Debye temperature, by material and method

CsCl-type CsBr (Pm-3m). Experiment gives 118 K (CsCl type, 298 K, diffraction, X-ray Debye-Waller factors). Calculations give 126 K with HSE06, 141.5 K with r2SCAN and 119.6 K with PBE.

BaPtP (P213). In the lab it is 227 K (cubic LaIrSi-type, ceramic, calorimetric, heat capacity). Calculations give 230 K with r2SCAN.

Magnéli phase V4O7. Measurements give 729 K. Calculations give 706 K with PBE0, 657 K with PBE and 706 K with HSE06.

AlB2-type ScB2. In the lab it is 790 K (AlB2 type, calorimetric, corrected value from low-temperature heat capacity), 1020 K (AlB2 type) and 550 K (calorimetric, low temperature, acoustic modes only convention, low-temperature heat capacity). Calculations give 1124 K with r2SCAN, 1120 K with PBEsol and 1141 K with LDA.